formula; space group; case; theory; remark; result; measured
Fe-Co compound Fe₃Co₅; Pmm2, orthorhombic; -; MEAM (force field); without LO-TO splitting; ω_max(Γ) 350 cm^-1; -
Sn-Bi compound Sn₃Bi₂; Pn3̄m, cubic; on the lattice of Cd3Bi2; DFT (PBEsol); doubtful: the k-mesh, or the interpolation on it, may be too coarse; N(E) within ~0.2 eV of EF 0.318 states/eV per atom; -
iron germanide Fe₃Ge; Fm3̄m, cubic; -; RPBE; -; "N(E) within ~0.2 eV of EF 0.848 states/eV per atom; Fermi-surface average of vF 3.369 10⁵ m/s; spin polarization P close to the Fermi level -28.94 %; max. atomic spin moment ms 2.550 μ_B"; Fe3Ge (Pm-3m): ordered moment = 2.2 μB (for Fe, magnetization and Mossbauer spectroscopy)
ordered Sn₀.₅Ge₀.₅O₂; Cmmm, orthorhombic; +1.6% uniaxial strain along [100], other dimensions held; rigid-ion Morse (force field); -; softest optical mode frequency at q = 0 (negative if unstable) 168.0 cm^-1; -
yttrium vanadium aluminum antimonide Y₂V₂AlSb; Amm2, orthorhombic; -; RPBE; not the ground state; total magnetic moment per atom 0.64 Bohr magnetons per atom; -
titanium tungsten silicide TiW₃Si₈; Immm, orthorhombic; -; PET-OMat-S (machine-learned potential); -; "modulus of rigidity (Hill average) 143.4 GPa; Young's modulus (Voigt–Reuss–Hill average) 345.7 GPa; Poisson's ratio νH in the Hill approximation 0.205; aggregate compressional wave velocity VP 6.829 km/s; speed of sound (shear waves, polycrystal) 4.159 km/s; Debye temperature ΘD from the average sound velocity 570.9 K"; -
titanium ruthenium oxide TiRu₃O₈; P2/m, monoclinic; -1% biaxial strain in the (001) plane; GFN1-xTB (tight binding); -; "E_strain 1.518 meV/atom; half-trace of the in-plane stress tensor (compression negative) -2.296 GPa"; -
tungsten molybdenum rhenium sulfide W₂MoReS₈; P3m1, trigonal; at 8 GPa; PBE+D3(BJ); -; average volume per atom 15.6 A^3/atom; -
GaAl2PAs2; P3m1; -; DFT (PBEsol); -; "softest optical mode frequency at q = 0 (negative if unstable) 60.15 cm^-1; mean clamped-ion dielectric constant 10.29; long-wavelength refractive index n∞ averaged over polarisation directions 3.208"; -
ordered SbSBr₀.₂₅I₀.₇₅; Pm, monoclinic; -; PBE+D3(BJ); -; average volume per atom 28.2 A^3/atom; -
Sb2 Se2 Te1; R3̄m, rhombohedral; +3% biaxial strain in the (0001) plane; PBE+D3; -; "E_strain 12.35 meV/atom; half-trace of the in-plane stress tensor (compression negative) 2.119 GPa"; -
ordered NaTa₀.₅Nb₀.₅O₃; P4/mmm, tetragonal; -; DFT (PBEsol); -; bulk elastic modulus 201 GPa; -
La2 O1 Se2; P2₁/c, monoclinic; +0.8% biaxial strain in the (001) plane; DFT (PBEsol); -; "a 8.952 Å; lattice parameter b 7.454 Å; c-axis lattice parameter 7.315 Å; volumetric mass density 6.235 g/cm^3; mean nearest-neighbour (NN) spacing 2.633 Å; smallest first-neighbour distance of lanthanum 2.393 Å"; -
iron cobalt oxide FeCoO₄; -; freestanding sheet; r2SCAN meta-GGA; -; calculated band gap 0.00 eV; -
Co2PtAl; Pmmm; -; EAM (force field); -; softest optical mode frequency at q = 0 (negative if unstable) 106.1 cm^-1; -
cobalt platinum lead germanide Co₂Pt₂PbGe; P6̄m2, hexagonal; -; DFT (PBE); doubtful: it includes the strain energy of another functional's geometry; enthalpy of formation 0.21 eV/atom; -